DFT results

formula & symmetry & case & experiment & method & result \\
\hline
magnesium metagermanate (MgGeO$_3$) & #99 & - & MgGeO3 (C2/c): volume = 10.88 Å³/atom (293 K, diffraction) & PBE+D3(BJ) & atomic volume 11.4 Å³ per atom \\
Rb$_2$TaNbO$_6$ & #25 & at p = 5 GPa & - & GGA-PBE & calculated VBM–CBM gap 2.08 eV \\